Cs₂AsF₅(100) surface (I4mm), 9.9 Å slab
functional: HSE
calculated electronic band gap: 5.79 eV

CdSnAsSb(11-20) surface (R3m), 4.4 Å slab
functional: r²SCAN
CBM depth below vacuum: 4.16 eV

Zr₃WN₆ (Cmc2₁), V_W⁰ center, 40-site supercell, all Δμ = 0 relative to the elemental phases
functional: MACE-MPA-0 (machine-learned potential)
formation enthalpy: 3.92 eV

wurtzite cadmium(II) telluride
functional: GGA-PBEsol
B_0: 42 GPa
experimental value: CdTe (cubic, F-43m): bulk modulus = 42.4 GPa (298 K)

CoPdAu₂In (P3m1), Co_Au⁰ center (8-fold site), supercell size: 30 atoms
functional: r²SCAN
mean outward NN displacement Δr around the defect: -0.055 Å
largest displacement of a host atom: 0.155 Å

Cs2NbOCl5 (I4mm), neutral Cs vacancy, 36-atom cell
functional: v2-sregTM
net spin magnetic moment per cell: 1.006 μB
maximum site-projected spin moment: 0.174 μB

MoPt₂(110) surface (Immm), 13.5 Å slab
functional: PET-OMat-S (machine-learned potential)
E_surf: 1.86 J/m²

WReSSe₃ (Pmn2₁), 2D form, 1-layer slab
functional: r²SCAN+rVV10+SOC
calculated electronic band gap: 0.00 eV

Mn₅ZnGa₂(100) surface (I4/mmm), 7.5 Å slab
functional: r²SCAN
remark: doubtful
work function φ: 4.04 eV

Pt₄ZnAl₃ (I4/mmm)
functional: r²SCAN+SOC
near-Fermi-level density of states (DOS, window half-width ≈ 0.2 eV): 0.344 states/eV per atom

Ba₂CdTeO₆(110) surface (Fm-3m), 8.8 Å slab
functional: r²SCAN+D3(BJ)-ATM
calculated electronic band gap: 1.42 eV
experimental value: bulk Ba2CdTeO6 (I4/m): band gap = 3.3 eV (powder, diffuse reflectance)

Ta4Nb4Pb (Imm2)
functional: r²SCAN
atomic volume: 18.8 Å^3/atom

Fe₁₄CoPt (Pm-3m), Pt_Fe⁰ center (site 3 of 3), 32-site supercell, all Δμ = 0 relative to the elemental phases
functional: r²SCAN
formation enthalpy: -0.83 eV

Ni8Cu3 (C2/m)
functional: r²SCAN
near-Fermi-level density of states (DOS, window half-width ≈ 0.4 eV): 1.077 states/eV per atom
spin polarisation in the vicinity of the Fermi level: -68.15 %
maximum site-projected spin moment: 0.773 μB

ZrPdHg₂ (P4/mmm)
functional: mBEEF
atomic volume: 19.5 Å^3/atom

SrMgAu2Ge2 (P-3m1), (11-20) surface, 4.4 Å film
functional: DFT-LDA
remark: doubtful: it includes the strain energy of another functional's geometry
E_surf: 0.96 J/m²

Zn₂BiSbO₆ (R-3), F_O center, 1 out of 18
functional: r²SCAN+D3(BJ)
remark: doubtful: it includes the strain energy of another functional's geometry
substitution energy E_sub: 0.35 eV

VCoNi₃Si₇ (Amm2), Ga_Si center (site 3 of 5), 1 out of 14
functional: PBEsol+DMFT
largest long-lived d-shell local moment in the paramagnetic state: 0.396 μB
maximum instantaneous local moment of a d shell: 1.982 μB

Pd₃Ag₂Sn (P2/m), In_Pd center (next to 6 Ag, 4 Pd and 2 Sn), 1 out of 12
functional: HSE
substitution energy E_sub: 0.68 eV

TiAu₃Zn₂(110) surface (P4/mmm), 10.8 Å slab
functional: r²SCAN+D3(BJ)-ATM
near-Fermi-level density of states (DOS, window half-width ≈ 0.2 eV): 0.464 states/eV per atom
maximum site-projected spin moment: 1.228 μB

SrHfO3 (P4/mbm)
functional: BLYP
atomic volume: 14.4 Å^3/atom

BaNiO₂ (Cmcm)
functional: r²SCAN
unit-cell parameter a: 5.710 Å
lattice constant b: 9.250 Å
c-axis length: 4.750 Å
experimental value: a = 5.735, b = 9.19, c = 4.755 Å (diffraction, on the paper's own axes)

distrontium stannate (Sr₂SnO₄) (Cmce), Ga_Sn center, 1 out of 4
functional: r²SCAN
unit-cell parameter a: 5.689 Å
lattice constant b: 12.53 Å
c-axis length: 5.721 Å
mean dopant–neighbour distance over the 6 closest atoms: 1.988 Å
ΔV/V (per-atom volumes): -2.000 %

MgZr₁₂Al₃ (P4/mmm), Pb_Al center (site 2 of 2), 1 out of 6
functional: r²SCAN+rVV10
remark: doubtful: it includes the strain energy of another functional's geometry
substitution energy E_sub: 0.31 eV

ZrAuGa (P63mc), (11-20) surface, 4.4 Å film
functional: AM05
work function φ: 4.26 eV

Ca₃ZnAl₃Sn₂ (P31m), Sb_Sn center, 1 out of 12
functional: HISS
near-Fermi-level density of states (DOS, window half-width ≈ 0.4 eV): 0.271 states/eV per atom

Y4ScCu5 (P4/mmm), (110) surface, 9.6 Å film
functional: GGA-PBEsol
work function φ: 3.28 eV

Nb₂MoZn(110) surface (P4/mmm), 9.2 Å slab
functional: GGA-PBEsol
E_surf: 2.38 J/m²

elemental silicon (Si) (P2₁/m)
functional: r²SCAN+rVV10
calculated largest energy gap near the Fermi level: 0.971 eV
calculated highest occupied to lowest unoccupied eigenvalue gap: 0.971 eV
experimental value: Si (phase not stated): band gap = 1.12 eV (indirect, intrinsic)

Au₂AgIn₂(100) surface (Pmmn), 9.2 Å slab
functional: GGA-PBEsol
near-Fermi-level density of states (DOS, window half-width ≈ 0.2 eV): 0.345 states/eV per atom

Bi2Te3 (Pnma), sheet, 2 layers
functional: rVV10
remark: doubtful
effective mass of electrons: 0.15 m_e

Sr₃TiO₅ (I4/mcm), Na_Sr center (10-fold site), 1 out of 12
functional: r²SCAN
unit-cell parameter a: 6.899 Å
c-axis length: 11.44 Å
mean dopant–neighbour distance over the 10 closest atoms: 2.974 Å
ΔV/V (per-atom volumes): -0.062 %